Calculated properties

Within GGA-PBEsol, the neutral O vacancy (site 1 of 5) in Y2GaVO7 (No. 8) (33 atoms per supercell) is found to have a largest displacement of a host atom of 0.267 Å.

The neutral C vacancy in In2CS (No. 160) (28-site supercell, all Δμ = 0 relative to the elemental phases) was studied in GGA-PBEsol, where its energy of formation equals -0.8 eV.

SnC2Si5 (No. 8) was studied in GGA-PBEsol, where its calculated Eg equals 0.0 eV.

Within GGA-PBE, the (11-20) facet of calcium cyanamide (No. 166) (slab thickness = 7.4 Å) is found to have an ionization energy of 4.7 eV.

HfZrGe2O8 (I-4) was studied in SevenNet-l3i5 (machine-learned potential), where its formation energy per atom equals -2.5 eV atom⁻¹.

Within GGA-PBE, the (100) facet of GeSiO4 (No. 31) (slab thickness = 8.3 Å) is found to have an electron affinity (EA) of 5.7 eV.

The neutral Se vacancy in Ga2TeSe (No. 186) (32 atoms per supercell) was studied in HSE06@PBE, where its calculated largest energy gap near the Fermi level equals 0.561 eV and its calculated HOMO-LUMO gap equals 0.561 eV. When GaTe0.5Se0.5 (alloy, monoclinic, C2/m) is measured, the band gap is 1.8 eV (nanostructure, photoluminescence).

Within GGA-PBEsol, the (11-20) facet of LiScTe2 (No. 160) (slab thickness = 6.9 Å) is found to have a ⟨dNN⟩ of 2.677 Å, a film thickness t from the outermost nuclear positions of 5.045 Å and a closest atom–atom distance of 2.617 Å.

The (101) facet of tungsten digermanide (No. 139) (slab thickness = 9.3 Å) was studied in LDA (remark: doubtful: it includes the strain energy of another functional's geometry), where its surface energy σ equals 1.8 J/m^2.

The (010) facet of BeZnSTe (No. 8) (slab thickness = 3.9 Å) was studied in GGA-PBEsol, where its ionization energy equals 5.9 eV.

Within r²SCAN+D3(BJ), a Bi-for-Sn substitution in tetragonal tin monoxide (1/16 substitution) is found to have an a-axis lattice constant of 3.798 Å, a cell parameter along the c axis of 4.690 Å, an average distance from the impurity site to the 4 nearest atoms of 2.253 Å and a relative change in volume per atom of -1.663 %.

Within LDA, Na2SrCdSb2 (Pmc21) is found to have a calculated HOMO-LUMO gap of 0.102 eV.

Within GGA-PBEsol, the (101) facet of ditungsten boride (No. 140) (slab thickness = 7.2 Å) is found to have a surface energy σ of 3.7 J/m^2.

Within GGA-PBE, the neutral Y vacancy in Y2TeO6 (No. 148) (36-site supercell, all Δμ = 0 relative to the elemental phases) (remark: doubtful: it includes the strain energy of another functional's geometry) is found to have an energy of formation of 13.0 eV.

Within GGA-PBEsol, a sheet of Ga2SSe is found to have a mean 2D Young's modulus of 77.08 N/m.

Within GGA-PBE, CrFeB8 (No. 10) is found to have a volume per atom of 7 Å³/atom.